Formula; Space group; System; Method; Remark; Result; experiment
ordered W₀.₅Mo₀.₅SeTe; P6̄m2; neutral selenium on the tungsten site (Se_W), 24-atom cell; rVV10; -; "theoretical widest gap in the density of states around EF 0.209 eV; theoretical HOMO-LUMO gap 0.061 eV"; -
ordered Cd₀.₇₅Zn₀.₂₅S; P4̄3m; -; HSE06@PBE; -; "theoretical widest gap in the density of states around EF 2.206 eV; theoretical HOMO-LUMO gap 2.206 eV"; -
TaNbO₅; C2/m; -; GGA-PBE; -; "theoretical widest gap in the density of states around EF 2.894 eV; theoretical HOMO-LUMO gap 2.894 eV"; -
ordered Hf₀.₅Zr₀.₅GeO₄; I4̄; neutral oxygen monovacancy (V_O) (site 2 of 2), 24-atom cell; HSE06; -; "theoretical widest gap in the density of states around EF 3.804 eV; theoretical HOMO-LUMO gap 3.804 eV"; -
ordered Ga₁.₅Al₀.₅NP; Cm; sulfur substituting for nitrogen (S_N) (next to 4 Ga), 1 in 8; r²SCAN; -; "theoretical widest gap in the density of states around EF 0.903 eV; theoretical HOMO-LUMO gap 0.000 eV"; -
SnSi4Ge5; Cm; neutral Si-on-Ge antisite (site 4 of 5), 30-atom cell; HSE06@PBE; -; "theoretical widest gap in the density of states around EF 0.851 eV; theoretical HOMO-LUMO gap 0.851 eV"; -
sellaite (magnesium difluoride); -; neutral hydrogen interstitial (Hᵢ), 24-atom cell; HSE06@PBE; doubtful; theoretical widest gap in the density of states around EF 4.025 eV; undoped MgF2 (P42/mnm): optical gap 11.8 eV (single crystal, approximate one-photon absorption edge)
MgZnSe2; P3m1; -; PBE+D4; -; "theoretical widest gap in the density of states around EF 1.621 eV; theoretical HOMO-LUMO gap 1.621 eV"; -
ordered GeS₀.₅Te₀.₅; Pm; -; HSE06@PBE; doubtful: the k-points may have missed a band edge, or a crossing of bands; "theoretical widest gap in the density of states around EF 0.214 eV; theoretical HOMO-LUMO gap 0.214 eV"; -
ordered SnS₁.₂₅Se₀.₇₅; P1; iodine substituting for selenium (I_Se) (site 1 of 3), 1 in 6; LDA (VWN); -; "theoretical widest gap in the density of states around EF 0.551 eV; theoretical HOMO-LUMO gap 0.000 eV"; undoped SnS1.25Se0.75 (alloy, P-3m1): optical gap 1.71 eV (300 K, piezoreflectance)
ordered ZnS₀.₄Te₀.₆; Cm; neutral zinc on the tellurium site (Zn_Te) (site 3 of 3), 30-atom cell; GGA-PBE; -; "theoretical widest gap in the density of states around EF 0.405 eV; theoretical HOMO-LUMO gap 0.405 eV"; -
6H-carborundum; P6₃mc; neutral carbon monovacancy (V_C) (site 1 of 3), 48-atom cell; GFN1-xTB (tight binding); -; "theoretical widest gap in the density of states around EF 1.274 eV; theoretical HOMO-LUMO gap 0.000 eV"; undoped SiC (6H, P63mc): band gap 3.0 eV (300 K)
Bi₂AlFeO₆; R3; -; GGA-PBEsol; not the ground state; "theoretical widest gap in the density of states around EF 0.771 eV; theoretical HOMO-LUMO gap 0.771 eV"; -
ordered Mg₀.₇₅Cd₀.₂₅O; P4/mmm; under -2% of biaxial strain in the (001) plane; PBEsol0; -; "theoretical widest gap in the density of states around EF 3.236 eV; theoretical HOMO-LUMO gap 3.236 eV"; -
Ti₃MnO₈; P6₃mc; -; PBE+U; -; "theoretical widest gap in the density of states around EF 2.182 eV; theoretical HOMO-LUMO gap 2.182 eV"; -
ZrSnS₄; P2/m; selenium substituting for sulfur (Se_S) (next to 1 Sn and 2 Zr), 1 in 16; r²SCAN+rVV10; -; "theoretical widest gap in the density of states around EF 0.245 eV; theoretical HOMO-LUMO gap 0.245 eV"; -